Formula; Symmetry; System; Method; Remark; Result; measured
MgCd3STe3; P3m1; -; DFT (LDA); -; theoretical smallest direct gap 0.593 eV; -
rhombohedral ordered InAs0.2Sb0.8; R3m; -; DFT-PBEsol; -; bulk modulus 45 GPa; -
cubic CaMgZnAl; F-43m; -; DFT-PBEsol; -; "density of states within about 0.2 eV of the Fermi level 0.307 states/eV per atom; mean Fermi velocity 9.200 10⁵ m/s; shear modulus (Hill average) 28.45 GPa; Young's modulus (Hill average) 70.82 GPa; elastic constant C11 65.03 GPa; elastic constant C12 36.76 GPa"; -
trigonal Sc3As2S; P-3m1; -; DFT-PBEsol; -; "resistivity times mean free path, ρλ (in the basal plane) 17.54 10⁻¹⁶ Ω m²; resistivity times mean free path, ρλ (along c) 21.59 10⁻¹⁶ Ω m²; Poisson's ratio (Hill average) 0.229; longitudinal speed of sound in a polycrystal 6.243 km/s; transverse speed of sound in a polycrystal 3.701 km/s; elastic Debye temperature 458.2 K"; -
monoclinic Ba4YLu3O10; C2; -; MACE-MPA-0 (machine-learned potential); -; formation energy -3.27 eV/atom; -
InGaAsBi; P-4m2; -; PET-OMat-S (machine-learned potential); without LO-TO splitting; highest zone-center phonon frequency 203 cm-1; -
orthorhombic TiTaAl2; Cmmm; -; DFT (LDA); -; formation energy -0.34 eV/atom; -
orthorhombic Mo2AlNi; Cmmm; -; DFT (LDA); -; volume 13.6 Å³/atom; -
monoclinic BaSrSn4As4; P2/m; -; rVV10; -; theoretical band gap 0.00 eV; -
orthorhombic hafnium germanate; Cmmm; ε_biax = +3% in the (001) plane; MACE-MPA-0 (machine-learned potential); -; volume 11.7 Å³/atom; unstrained HfGeO4 (I41/a): volume = 10.34 Å³/atom (diffraction)
tetragonal AcZn2PN4; I-42m; -; DFT (r2SCAN); -; formation energy -0.81 eV/atom; -
trigonal Li2ZrP2; P-3m1; -; MS2; -; theoretical band gap 0.00 eV; -